Simulation summary

- ordered Cs₀.₅K₀.₃₇₅Rb₀.₁₂₅CdSb₀.₅As₀.₅ (space group P1, #1): hybrid DFT (HSE06) calculated E_gap 0.58 eV
- In2GaAs3 (space group Cmc21), (100) surface, 8.2 Å film: rev-vdW-DF2 calculated E_gap 1.09 eV
- (110)-oriented Ti₃MoSi₄ surface (space group Cmc2₁, #36), film 11.7 angstroms in thickness: DFT (r2SCAN) calculated E_gap 0.00 eV
- V₄NiPd₂ (space group Cmmm, #65): r2SCAN+rVV10 calculated E_gap 0.00 eV
- Cu₄Ni₂InSn (space group Imma, #74): HISS calculated E_gap 0.00 eV
- ZrSb (space group Cmcm): DFT (r2SCAN) calculated E_gap 0.00 eV
- PbSbO2I (space group Cmcm), (100) surface, 5.7 Å film: DFT (r2SCAN) calculated E_gap 1.92 eV; vs observed: bulk PbSbO2I (alloy, I4/mmm): band gap 2.48 eV (UV/Vis diffuse reflectance)
- In3GaAsSb3 (space group R3m), (11-20) surface, 11.2 Å film: DFT-PBEsol calculated E_gap 0.48 eV
- FePt3Ga (space group C2/c), (100) surface, 6.5 Å film: DFT (r2SCAN) calculated E_gap 0.00 eV
- (010)-oriented Zr₂TiGeO₈ surface (space group Imm2, #44), film 9.9 angstroms in thickness: hybrid DFT (HSE06) calculated E_gap 3.47 eV
- NaPrO₂ (space group I4₁/amd, #141): PBE0 calculated E_gap 3.61 eV
- (110)-oriented BaCd₂ surface (space group Imma, #74), film 6.6 angstroms in thickness: DFT (r2SCAN) calculated E_gap 0.00 eV
- Ta3NbRu12 (space group Im-3m): revTPSS calculated E_gap 0.00 eV
- CoAuAgSn₂ (space group P3m1, #156): PBEsol+DMFT calculated E_gap 0.00 eV
- TaRh (space group P2/m, #10): DFT (r2SCAN) calculated E_gap 0.00 eV; vs observed: TaRh (phase not stated): band gap 0 eV (a metal, no gap)
- ordered Ba₀.₅Sr₁.₅SnO₄ (space group Cm, #8): hybrid DFT (HSE06) calculated E_gap 4.49 eV